Calculated properties

| compound | space group | case | expt. | method | remark | result |
|---|---|---|---|---|---|---|
| MgAs<sub>2</sub>O<sub>6</sub> | No. 162 | -0.8% uniaxial strain along [11-20] | - | rMGGAC | - | calculated min. direct gap 4.837 eV |
| Sr<sub>2</sub>ScO<sub>3</sub>Cl | No. 129 | - | - | HSE06+BSE | - | real part of the complex refractive index at 589 nm with excitonic effects 2.022 |
| InGaAlSb<sub>3</sub> | No. 8 | - | - | vdW-DF-cx | doubtful: it includes the strain energy of another functional's geometry | formation enthalpy -0.10 eV/atom |
| Cu<sub>2</sub>Al<sub>2</sub>Te<sub>3</sub>Se | No. 5 | - | - | r²SCAN+D3(BJ)-ATM | - | reciprocal of the direction-averaged inverse hole effective mass 0.326 mₑ |
| VMo<sub>2</sub>B<sub>2</sub> | No. 127 | - | - | SCAN | - | calculated VBM–CBM gap 0.00 eV |
| Mg<sub>2</sub>Co<sub>3</sub>In | No. 65 | on the lattice of Mg2Rh3In | - | PBEsol | doubtful | magnetic moment 0.17 Bohr magnetons per atom |
| Co<sub>2</sub>CrS<sub>4</sub> | No. 111 | - | - | rVV10+SOC | - | N(E) within ~0.2 eV of E<sub>F</sub> 0.786 states/eV per atom; maximum atom-resolved spin moment 0.740 μ_B; largest absolute orbital contribution to an atom's magnetic moment 0.023 μ_B |
| Be<sub>3</sub>Zn<sub>3</sub>S<sub>4</sub>Te<sub>2</sub> | No. 156 | - | - | PBEsol | - | elastic stiffness coefficient c<sub>13</sub> 37.25 GPa; elastic stiffness coefficient c<sub>33</sub> 153.4 GPa; elastic stiffness coefficient c<sub>44</sub> 33.10 GPa; isotropic Poisson ratio (VRH) 0.271; longitudinal acoustic velocity (polycrystalline average) 5.370 km/s; v<sub>t</sub> (polycrystal) 3.008 km/s |
| InSbCl6 | P312 | - | - | vdW-DF-cx | - | V/N 28.5 Å3/atom |
| CaCu2SiSe2Te2 | C2 | - | - | r2SCAN | doubtful | reciprocal of the direction-averaged inverse hole effective mass 1.164 mₑ |
| VCrIr<sub>3</sub>Mn<sub>3</sub> | No. 187 | +2% uniaxial strain along [11-20] | - | r2SCAN | - | lowest zone-centre optic mode frequency (negative when imaginary) -59.92 1/cm |
| YAg<sub>3</sub>Ge | No. 99 | - | - | HSE06 | - | calculated VBM–CBM gap 0.00 eV |
| Hg<sub>6</sub>SSe<sub>5</sub> | No. 156 | on the lattice of Cd6SSe5 | - | HISS | - | calculated min. direct gap 0.264 eV |
| Ta<sub>3</sub>Mo<sub>5</sub> | No. 229 | - | - | PBEsol | - | V/N 16.1 Å3/atom |
| Li2Tl2STeSe2 | P1 | - | - | r2SCAN | - | formation enthalpy -0.70 eV/atom |
| ZnTa<sub>2</sub>O<sub>6</sub> | No. 136 | +1.5% uniaxial strain along [001] | unstrained ZnTa2O6 (Pbcn): band gap = 4.36 eV | HSE06 | - | calculated VBM–CBM gap 4.45 eV |
| LaAsO4 | I41/a | - | a = 5.169 Å (X-ray diffraction) | r2SCAN | - | volumetric mass density 5.767 g/cm^3; mean nearest-neighbor separation 1.831 Å; cell parameter a 5.190 Å; c-axis lattice parameter 11.88 Å; mean distance d<sub>avg</sub> of the 6 nearest atoms from the As site 2.161 Å |
| Hg3Al3S3IBr2 | P31m | - | - | optB88-vdW | - | formation enthalpy -0.98 eV/atom |
| TiVMoTe6 | Cm | - | - | r²SCAN+rVV10 | - | volumetric mass density 6.803 g/cm^3; mean nearest-neighbor separation 2.665 Å; cell parameter a 17.34 Å; length of lattice vector b 3.612 Å; c-axis lattice parameter 8.024 Å; β (conventional cell) 111.1 ° |
| Ca2AlO4 | I4/mmm | - | - | PBEsol | - | compression modulus 140 GPa |
| Cd<sub>2</sub>Ga<sub>2</sub>S<sub>5</sub> | No. 164 | - | - | rVV10 | without LO-TO splitting | highest phonon wavenumber at q = 0 (without LO–TO splitting) 417 1/cm |
| NiCd<sub>3</sub>O<sub>4</sub> | No. 47 | - | - | r2SCAN | - | formation enthalpy -1.15 eV/atom |
| Sn<sub>3</sub>Si<sub>5</sub> | No. 215 | - | - | PET-OMat-S (machine-learned potential) | without LO-TO splitting | highest phonon wavenumber at q = 0 (without LO–TO splitting) 410 1/cm |
| Al<sub>5</sub>P<sub>3</sub>BiSb | No. 160 | - | - | PET-OMat-S (machine-learned potential) | without LO-TO splitting | highest phonon wavenumber at q = 0 (without LO–TO splitting) 426 1/cm |
| MgHg<sub>4</sub>S<sub>3</sub>Te<sub>2</sub> | No. 160 | - | - | HSEsol | - | calculated VBM–CBM gap 0.00 eV |
| CaO | - | - | highest zone-centre phonon = 311 cm⁻¹ | N12 | without LO-TO splitting | highest phonon wavenumber at q = 0 (without LO–TO splitting) 267 1/cm |
| AgRh<sub>3</sub>Cu<sub>6</sub> | No. 6 | - | - | LDA | - | N(E) within ~0.4 eV of E<sub>F</sub> 0.757 states/eV per atom |
| In<sub>2</sub>Si<sub>2</sub>S<sub>3</sub>O<sub>3</sub> | No. 1 | -2% uniaxial strain along [001] | - | HSE06 | - | cell parameter a 5.554 Å; length of lattice vector b 5.751 Å; c-axis lattice parameter 6.029 Å; volumetric mass density 4.183 g/cm^3; mean nearest-neighbor separation 1.908 Å; shortest bond length from Si to its first coordination sphere 1.627 Å |
| Zr<sub>2</sub>Nb<sub>2</sub>Cu | No. 139 | - | - | rev-vdW-DF2 | - | N(E) within ~0.2 eV of E<sub>F</sub> 1.121 states/eV per atom |
| Ba3Ca2SnS6 | C2 | on the lattice of Ba3Pb2SnS6 | - | r2SCAN | - | mean nearest-neighbor separation 2.927 Å; mean distance d<sub>avg</sub> of the 6 nearest atoms from the Ca site 3.004 Å |
| AgCu<sub>2</sub>AsTe<sub>4</sub> | No. 31 | - | - | PBEsol | - | N(E) within ~0.4 eV of E<sub>F</sub> 0.415 states/eV per atom |
| Hf2SSeTe2 | Imm2 | - | - | vdW-DF3-opt1 | - | V/N 27.6 Å3/atom |